D022 vanadium trialuminide, biaxially strained by +2% in the (001) plane | PW91 | volume: 15.3 Å³ per atom
B2PN [Cm] | PET-OMAD-S (machine-learned potential) | volume: 8.6 Å³ per atom
Ca4 O1 S3 [Pm3̄m, No. 221] | PBEsol | volume: 20.6 Å³ per atom
wurtzite cadmium selenide [P6₃mc, No. 186] | PBE+D3 | volume: 28.9 Å³ per atom [measured: volume = 28.05 Å³/atom (diffraction)]
rock-salt silver(I) chloride [Fm3̄m, No. 225], at p = 4 GPa | PBE+D3(BJ) | volume: 19.7 Å³ per atom [measured: AgCl (Fm-3m) at ambient pressure: volume = 21.33 Å³/atom (diffraction)]
zinc-blende GaAs [F-43m] | TPSS | volume: 23.2 Å³ per atom [measured: volume = 22.59 Å³/atom (diffraction)]
zinc-blende Si₀.₅Ge₀.₅, at p = 1.5 GPa | GFN1-xTB (tight binding) | volume: 22.7 Å³ per atom
CaC2-I [I4/mmm] | optB88-vdW | volume: 15.9 Å³ per atom [measured: CaC2 (P-1): volume = 16.32 Å³/atom (diffraction)]
CsCl-type ruthenium aluminide | PBEsol | volume: 13.2 Å³ per atom [measured: volume = 13.39 Å³/atom (diffraction)]
ordered Sc₀.₅In₀.₅N [R3̄m, No. 166] | r2SCAN+rVV10 | volume: 12.0 Å³ per atom
Ag1 K2 P1 [Cmcm, No. 63] | LDA | volume: 25.8 Å³ per atom [measured: volume = 28.14 Å³/atom (diffraction)]
hcp lithium metal | PBE | volume: 20.1 Å³ per atom [measured: volume = 21.34 Å³/atom (78 K, diffraction)]
Sb2 Sr1 Zn2 [P3̄m1, No. 164], biaxially strained by +1.5% in the (0001) plane | PET-OMAD-S (machine-learned potential) | volume: 26.8 Å³ per atom [measured: unstrained Sb2 Sr1 Zn2 (P-3m1): volume = 27.06 Å³/atom (diffraction)]
ordered Ga₀.₂₅Al₀.₇₅N [I4̄2m, No. 121], biaxially strained by -1.5% in the (100) plane | SevenNet-0+D3(BJ) (machine-learned potential) | volume: 10.6 Å³ per atom
Hf2 N3 Ti1 [P3̄m1, No. 164] | PET-MAD-S 1.6 (machine-learned potential) | volume: 11.0 Å³ per atom
rock-salt SrS [Fm-3m], +1% uniaxial strain along [001] | MACE-MPA-0 (machine-learned potential) | volume: 28.0 Å³ per atom [measured: unstrained SrS (Fm-3m): volume = 27.26 Å³/atom (diffraction)]
Al1 Ir1 Ti2 [P4/mmm, No. 123] | r²SCAN | volume: 15.4 Å³ per atom
Ba1 Fe2 P2 [I4/mmm, No. 139] | PBEsol | volume: 17.2 Å³ per atom [measured: volume = 18.35 Å³/atom (diffraction)]
octalithium plumbate [R3̄, No. 148] | PET-MAD-S 1.6 (machine-learned potential) | volume: 9.2 Å³ per atom [measured: volume = 9.24 Å³/atom (diffraction)]
ScAl2N3 [P-3m1] | PET-MAD-S 1.6 (machine-learned potential) | volume: 9.2 Å³ per atom
L12 ZrIr3 [Pm-3m], +3% biaxial strain in the (001) plane | PET-OMAD-S (machine-learned potential) | volume: 15.7 Å³ per atom [measured: unstrained ZrIr3 (Pm-3m): volume = 15.29 Å³/atom (diffraction)]
Ag1 Cu2 Ru1 [P3m1, No. 156] | PBE | volume: 14.0 Å³ per atom
hexagonal La2O3 [P-3m1], at 6 GPa | PET-OMAD-S (machine-learned potential) (remark: doubtful: it relaxed to a cell whose proportions differ from the given one's by over 8%) | volume: 15.1 Å³ per atom [measured: La2O3 (Ia-3) at ambient pressure: volume = 18.62 Å³/atom (diffraction)]
Be1 S2 Zn1 [P4̄m2, No. 115], +1% uniaxial deformation along [100] | r²SCAN | volume: 17.0 Å³ per atom